C9H5N (P-1), -1.5% biaxial strain in the (010) plane | r²SCAN+D3(BJ) | lattice constant a: 3.704 Å | lattice constant b: 8.796 Å | lattice constant c: 10.02 Å | density: 1.334 g/cm³ | mean distance to the nearest neighbour: 1.148 Å | shortest distance from H to its first shell of neighbours: 1.081 Å
C₅H₁₃N₃O₃ (P-1), -1% (001) biaxial strain | r²SCAN+D3(BJ) | lattice constant a: 6.352 Å | lattice constant b: 6.611 Å | lattice constant c: 10.41 Å | density: 1.317 g/cm³ | mean distance to the nearest neighbour: 1.109 Å | shortest distance from C to its first shell of neighbours: 1.088 Å [measured: C5H13N3O3 (P-1): a = 6.439, b = 6.765, c = 10.527 Å (single crystal, 120 K, single-crystal X-ray diffraction, on the paper's own axes)]
AgLa₄S₇ (C2/m), +2.4% (010) biaxial strain | r²SCAN | lattice constant a: 15.74 Å | lattice constant b: 4.800 Å | lattice constant c: 10.96 Å | density: 4.729 g/cm³ | mean distance to the nearest neighbour: 2.694 Å | shortest distance from La to its first shell of neighbours: 2.769 Å
Pd₆SbTe₂ (I4mm), 5 GPa | r²SCAN | lattice constant a: 4.051 Å | lattice constant c: 20.14 Å | density: 10.20 g/cm³ | mean distance to the nearest neighbour: 2.674 Å | shortest distance from Pd to its first shell of neighbours: 2.553 Å | longest distance from Pd to its first shell of neighbours: 2.872 Å
Mg₅TiZr₄ (P4/mmm) | r²SCAN | lattice constant a: 3.481 Å | lattice constant c: 17.49 Å | density: 4.185 g/cm³ | mean distance to the nearest neighbour: 3.006 Å | shortest distance from Ti to its first shell of neighbours: 2.930 Å | longest distance from Ti to its first shell of neighbours: 2.930 Å
chalcopyrite SnCdAs₂ (I-42d) | r²SCAN | lattice constant a: 6.146 Å | lattice constant c: 12.03 Å | density: 5.569 g/cm³ | mean distance to the nearest neighbour: 2.634 Å | shortest distance from Cd to its first shell of neighbours: 2.659 Å | longest distance from Cd to its first shell of neighbours: 2.659 Å [measured: a = 6.092 Å (chalcopyrite, X-ray diffraction), density = 5.716 g/cm³ (chalcopyrite, 298 K, X-ray)]
RuZrSi (Pnma), +1.2% strain applied along the [001] axis | r²SCAN | lattice constant a: 6.483 Å | lattice constant b: 4.070 Å | lattice constant c: 7.348 Å | density: 7.550 g/cm³ | mean distance to the nearest neighbour: 2.567 Å | shortest distance from Ru to its first shell of neighbours: 2.434 Å
Hf2Sn3Se10 (C2/m), -0.75% biaxial strain in the (001) plane | r²SCAN+D3(BJ) | lattice constant a: 13.92 Å | lattice constant b: 3.758 Å | lattice constant c: 14.82 Å | density: 6.441 g/cm³ | mean distance to the nearest neighbour: 2.675 Å | shortest distance from Se to its first shell of neighbours: 2.658 Å